First-principles data

[DFT-PBE] ZrRu2Nb2N5 (Imm2): volume = 10.6 Å³ per atom
[PBE+D3] ordered ZnS0.5Se0.5 (P-4m2, No. 115) (remark: doubtful): volume = 20.8 Å³ per atom
[hybrid DFT (HSE06)] CuGaW2O8 (P2), +1.5% shear strain between [001] and [010]: calculated smallest direct gap = 1.368 eV
[DFT-PBE] Ni3Ga2Sn2 (Cm), -1% uniaxial strain along [100]: lattice constant a = 11.76 Å, lattice constant b = 3.997 Å, lattice constant c = 5.105 Å, density = 7.958 g/cm³, mean distance to the nearest neighbour = 2.506 Å, shortest distance from Ni to its first shell of neighbours = 2.443 Å
[SevenNet-0 (machine-learned potential)] ordered In0.5Ga0.5Sb (P3m1, No. 156), -2% isotropic strain within the (0001) plane: volume = 32.5 Å³ per atom
[DFT-PBE] AlCoCu (Imma, No. 74): magnetic moment = 0.30 μB per atom
[DFT-PBEsol] GeN2Zr (P4/mmm, No. 123): density = 6.739 g/cm³, mean distance to the nearest neighbour = 2.267 Å, lattice constant a = 3.206 Å, lattice constant c = 4.600 Å, mean distance from the Ge site to its 6 nearest neighbours = 2.278 Å
[WC] titanium(III) nitride (Fm-3m, No. 225), lattice parameters set to ZrN values: elastic constant C44 = 128.7 GPa, Poisson's ratio (Hill average) = 0.129, longitudinal speed of sound in a polycrystal = 6.888 km/s, transverse speed of sound in a polycrystal = 4.496 km/s, elastic Debye temperature = 642.2 K; vs measured: unstrained TiN (B1, Fm-3m): Debye temperature = 636 K (calorimetric, computed per mole of metal atoms, not per mole of all atoms, low-temperature specific heat); unstrained TiN (cubic, Fm-3m): Poisson's ratio = 0.19
[DFT-PBE] AsNb6P5 (Cm, No. 8), uniaxial [001] strain of +2%: longest distance from As to its first shell of neighbours = 2.625 Å, mean transverse strain = -0.657 %
[optB88-vdW] S2Se6VW3 (P3m1, No. 156): density of states within about 0.4 eV of the Fermi level = 0.152 states/eV per atom, spin polarisation near the Fermi level = -16.47 %, largest spin moment on one atom = 0.834 μB
[PET-OMAD-S+D3(BJ) (machine-learned potential)] AlAsGa2In3N5 (P3m1, No. 156), at p = 8 GPa: volume = 13.9 Å³ per atom
[DFT (r2SCAN)] ordered AlP0.25As0.75 (R3m, No. 160): electron effective mass = 0.33 electron masses
[DFT-PBE] TiVF6Cl2 (Fm-3m): largest spin moment on one atom = 2.064 μB
[GW (G₀W₀@PBE)] ordered Na2S0.5Se0.5 (P4/mmm, No. 123), +1% isotropic strain within the (001) plane: calculated band gap = 3.86 eV
[DFT (r2SCAN)] Co (Fm-3m): density of states within about 0.2 eV of the Fermi level = 0.642 states/eV per atom, mean Fermi velocity = 5.466 10⁵ m/s, spin polarisation near the Fermi level = -60.40 %, shear modulus (Hill average) = 110.0 GPa, Young's modulus (Hill average) = 281.5 GPa, elastic constant C11 = 288.7 GPa; vs measured: Young's modulus = 199.7 GPa (β (fcc), 298 K), C11 = 225 GPa (298 K); Co (P63/mmc): shear modulus = 76.532 GPa
[SevenNet-l3i5 (machine-learned potential)] perovskite sodium magnesium trifluoride (Pnma, No. 62): volume = 11.7 Å³ per atom; vs measured: volume = 11.31 Å³/atom (diffraction)
[DFT (r2SCAN)] LiRbS (P63/mmc, No. 194): calculated smallest direct gap = 2.938 eV
[WC] Co3CuIn2 (P-6m2), at 12 GPa: magnetic moment = 0.55 μB per atom
[DFT-PBEsol] SnBrI, sheet (remark: doubtful): electron affinity = 4.14 eV
[DFT-PBE] In2YAlN4 (P3m1), +2.25% biaxial strain in the (0001) plane, other dimensions held: energy relative to the unstrained cell = 12.51 meV/atom, mean in-plane stress, positive in tension = 5.851 GPa
[MACE-MPA-0 (machine-learned potential)] ordered Mg0.25Cd0.5Zn0.25O (P3m1, No. 156), -1.5% isotropic strain within the (11-20) plane: energy relative to the unstrained cell = 2.910 meV/atom, mean in-plane stress, positive in tension = -2.080 GPa
[DFT-PBEsol] α-H2NNa, uniaxial [001] strain of +4.5%: longest distance from N to its first shell of neighbours = 1.035 Å
[HSE06@PBE] 2H-WS2 (P63/mmc), -1.5% uniaxial strain along [11-20]: calculated smallest direct gap = 2.369 eV; vs measured: WS2 (P63/mmc): smallest direct gap = 1.97 eV (roughly, as the A exciton's energy, at an unstated temperature, by spectroscopic ellipsometry, on exfoliated multilayer flakes)
[PBE+U] B2K3MnO6 (Pnnm, No. 58): magnetic moment = 0.33 μB per atom